Simulation summary

compound	symmetry	functional	volume [Å³ per atom]	measured
NbSe2Br2	P-1	r²SCAN+D4	26.6	volume 26.08 Å³/atom (diffraction)
CoSbF6	#148	r²SCAN+U	14.4	-
MnV2O7	#5	r²SCAN+U	12.4	-
CsVOF3	#100	r2SCAN meta-GGA	16.3	CsVOF3 (Pbam): volume 17.16 Å³/atom (150 K, diffraction)
PrNiSi2	#63	DFT (PBE)	17.6	-
Mn3O2F4	#92	r²SCAN+U	11.5	-
Cs2AuH2	#164	rev-vdW-DF2	36.5	-
BaZnOS	#63	r2SCAN meta-GGA	19.5	volume 19.47 Å³/atom (240 K, diffraction)
cubic Na3AlF6	-	DFT (PBE)	12.9	Na3AlF6 (P21/c): volume 11.79 Å³/atom (295 K, diffraction)
CaBe3O4	#40	r2SCAN meta-GGA	9.6	-
AgPtF6	#2	r2SCAN meta-GGA	13.6	-
NaSc2InS4	#166	r²SCAN+rVV10	21.1	-
TaBO4	I41/a	r²SCANh	8.1	TaBO4 (I41/amd): volume 8.82 Å³/atom (diffraction)
CrOCl	#59	r²SCAN+rVV10	15.7	-
LiBeBO3	#9	r2SCAN meta-GGA	7.9	LiBeBO3 (P-1): volume 8.54 Å³/atom (293 K, diffraction)
TbSI	#63	DFT (PBE)	41.0	-
Mg4CrAsSe3	#129	r²SCAN+rVV10	19.4	-
Ni5CuGa2	#166	r2SCAN meta-GGA	11.2	-
Rb4MnSeCl4	#156	r²SCAN+rVV10	32.3	-
Rb2HfF6	#164	r2SCAN meta-GGA	17.1	volume 17.43 Å³/atom (diffraction)
Th7C3O2	Immm	r2SCAN meta-GGA	21.2	-
CuIrF6	#2	r2SCAN meta-GGA	12.1	-
V4Os2BeSi	C2	r2SCAN meta-GGA	12.5	-
Ca3WO6	P-31c	r²SCAN+U	14.2	Ca3WO6 (P21/c): volume 12.91 Å³/atom (diffraction)